Simulation summary

DFT-r2SCAN run on CuNi4O5 [I4/m] finished: volume = 9.1 Å³/atom
DFT-r2SCAN run on Na2LuYS4 [R-3m] finished: volume = 22.1 Å³/atom
r2SCAN+D4 run on ordered Ge0.5Si0.5H3 [R3m] finished: volume = 13.2 Å³/atom
DFT-PBE run on Sr2Cu3O2(BO3)2 [C2/m] finished: volume = 14.4 Å³/atom
HSEsol run on Tl4CdF6 [I4/mmm] finished: volume = 19.8 Å³/atom
DFT-PBE run on ScTaC2 [I41/amd] finished: volume = 11.7 Å³/atom
r2SCAN+D4 run on sudovikovite (PtSe2) finished: volume = 21.6 Å³/atom [experiment: volume = 20.18 Å³/atom (diffraction)]
DFT-r2SCAN run on SrBe2As2 [P-3m1] finished: volume = 19.1 Å³/atom
r2SCAN+rVV10 run on K2LiInP2 [Ibam] finished: volume = 24.8 Å³/atom
r2SCAN+U run on TlMoF6 [Immm] finished: volume = 25.8 Å³/atom
DFT-PBE run on BaUAu4Si4 [P4/mmm] finished: volume = 20.1 Å³/atom
DFT-r2SCAN run on CsPdAgAs2 [P2_1/m] finished: volume = 29.6 Å³/atom
DFT-r2SCAN run on TlPd2Te3 [P-3m1] finished: volume = 27.4 Å³/atom
r2SCAN+rVV10 run on LiIrSe2 [P-3m1] finished: volume = 17.8 Å³/atom
r2SCAN+D4 run on HCl3O5 [P1] finished: volume = 17.7 Å³/atom
DFT-r2SCAN run on Tl2Ag2SnS4 [Ibam] finished: volume = 25.4 Å³/atom
r2SCAN+rVV10 run on K4Mn2OsAs4 [I-42m] finished: volume = 25.4 Å³/atom
DFT-r2SCAN run on FeGeP2 [I-42d] finished: volume = 19.2 Å³/atom
DFT-PBE run on Zr2BS MAX phase finished: volume = 16.5 Å³/atom
r2SCAN+rVV10 run on RbBiFe2O5 [Cmc2_1] finished: volume = 15.0 Å³/atom
r2SCAN+rVV10 run on CsAg3S2 [C2/m] finished: volume = 23.7 Å³/atom [experiment: volume = 24.09 Å³/atom (diffraction)]
DFT-HSE06 run on RbK2AlF6 [Fm-3m] finished: volume = 17.3 Å³/atom
r2SCAN+rVV10 run on Tl4HgTe3 [I222] finished: volume = 32.5 Å³/atom
DFT-r2SCAN run on Nd2O3 [Pmmn] finished: volume = 15.6 Å³/atom [experiment: Nd2O3 (P321): volume = 15.35 Å³/atom (diffraction)]